{"compound": "ReTaSi", "space_group": "No. 46", "system": "+0.5% biaxial strain in the (100) plane", "method": "r2SCAN", "cell volume per atom [A^3/atom]": 15.0}
{"compound": "V2TlAgO6", "space_group": "No. 15", "method": "PBE+U", "largest local magnetic moment (spin contribution) [μB]": 0.000}
{"compound": "MgGeO3", "space_group": "R32", "experimental value": "MgGeO3 (phase not stated): formation enthalpy -1208.3 kJ/mol (298 K)", "method": "BLYP", "remark": "doubtful: it includes the strain energy of another functional's geometry", "formation enthalpy [eV/atom]": -2.06}
{"compound": "V2AgLiCs4O8", "space_group": "No. 8", "system": "+3% uniaxial strain along [100], other dimensions held", "method": "MACE-MPA-0 (machine-learned potential)", "E_strain [meV per atom]": 1.524, "uniaxial tensile stress (negative in compression) [GPa]": 0.750}
{"compound": "AlInScN3", "space_group": "No. 44", "method": "SevenNet-l3i5+D3(BJ) (machine-learned potential)", "remark": "without LO-TO splitting", "highest phonon wavenumber at q = 0 (without LO–TO splitting) [1/cm]": 604}
{"compound": "CdIn2Se4", "space_group": "P-42m", "method": "PET-OMAD-S+D3(BJ) (machine-learned potential)", "cell volume per atom [A^3/atom]": 26.9}
{"compound": "cuprite Cu2O", "experimental value": "shear modulus 10.3 GPa (Cu2O type, 293 K, Hill average from single-crystal elastic constants, ultrasonic pulse), Young's modulus 30.12 GPa (cuprite, 293 K), C11 121 GPa (cuprite, simple cubic, quoted earlier experiment), C12 100.3 GPa (pulse-echo), C44 10.9 GPa (4 K, ultrasonic pulse echo), Poisson's ratio 0.455 (Cu2O type, Hill average from single-crystal elastic constants, ultrasonic pulse)", "method": "PET-MAD-S 1.6 (machine-learned potential)", "shear modulus (VRH average) [GPa]": 9.36, "polycrystalline Young's modulus (Hill) [GPa]": 27.41, "single-crystal elastic constant C11 [GPa]": 145.8, "single-crystal elastic constant C12 [GPa]": 119.0, "single-crystal elastic constant C44 [GPa]": 7.35, "Poisson's ratio (Voigt–Reuss–Hill average)": 0.464}
{"compound": "ZnCd3Se4", "space_group": "No. 4", "method": "PET-OMAD-S+D3(BJ) (machine-learned potential)", "cell volume per atom [A^3/atom]": 25.7}
{"compound": "AlSbO4", "space_group": "P3221", "method": "mBJ", "calculated direct gap Eg,dir [eV]": 4.901}
{"compound": "SnPbCs2Br6", "space_group": "No. 123", "method": "PET-OMAD-S (machine-learned potential)", "formation enthalpy [eV/atom]": -1.36}
{"compound": "Al2NaKTe4", "space_group": "No. 97", "system": "+3% uniaxial strain along [001], other dimensions held", "method": "PET-OMAD-S (machine-learned potential)", "E_strain [meV per atom]": 5.465, "uniaxial tensile stress (negative in compression) [GPa]": 1.937}
{"compound": "CoCd", "space_group": "P-6m2", "method": "PBE", "remark": "doubtful: it includes the strain energy of another functional's geometry", "formation enthalpy [eV/atom]": 0.49}